defect chalcopyrite ZnGa2Se4 in I-4 / DFT-PBEsol / lattice constant a 5.505 Å / lattice constant c 10.87 Å / density 5.252 g/cm³ / mean distance to the nearest neighbour 2.427 Å [experiment: a = 5.496, c = 10.99 Å (thiogallate), density = 5.21 g/cm³ (defect chalcopyrite, structure type marked uncertain)]
CuMnAs in Pmm2 / DFT-PBE / computed band gap 0.00 eV
orthorhombic perovskite BaTiO3 / DFT (LDA) / computed band gap 2.01 eV [experiment: BaTiO3 (P4mm): band gap = 3.1 eV (powder, diffuse reflectance)]
Ge3Sn3N8 in P-6, +2.4% biaxial strain in the (0001) plane / DFT-PBE / strain normal to the (0001) plane -0.804 %
Mg15Eu4Cu4Al in Cmmm / PBE+U / volume 23.8 Å³/atom
TiGaSb in Fdd2, +1.6% biaxial strain in the (010) plane / DFT (LDA) / density of states within about 0.2 eV of the Fermi level 0.369 states/eV per atom / energy relative to the unstrained cell 5.325 meV/atom / mean in-plane stress, positive in tension 3.002 GPa
alpha-Cr2O3, -3% biaxial strain in the (0001) plane / DFT-PBEsol / volume 9.1 Å³/atom [experiment: unstrained Cr2O3 (R-3c): volume = 9.64 Å³/atom (diffraction)]
rhombohedral Bi2Se3 in R-3m / PET-OMat-S+D3(BJ) (machine-learned potential) / volume 28.3 Å³/atom [experiment: volume = 28.38 Å³/atom (diffraction)]
ZrMoSe4 in P-6m2, on the lattice of ZrMoS4 / rev-vdW-DF2 / mean distance to the nearest neighbour 2.582 Å / mean distance from the Se site to its 3 nearest neighbours 2.582 Å
vacancy-ordered double perovskite Cs2PtCl6, +0.5% uniaxial strain along [111] / PET-MAD-S 1.6 (machine-learned potential) / energy relative to the unstrained cell 0.042 meV/atom / uniaxial stress, positive in tension 0.090 GPa
CdZnS2 in R3m / Stillinger-Weber (force field) / elastic constant C44 32.26 GPa / Poisson's ratio (Hill average) 0.291 / longitudinal speed of sound in a polycrystal 5.365 km/s / transverse speed of sound in a polycrystal 2.913 km/s / elastic Debye temperature 344.6 K
AlInSe2Te in R3m / PBE+D3(BJ) / density of states within about 0.2 eV of the Fermi level 0.260 states/eV per atom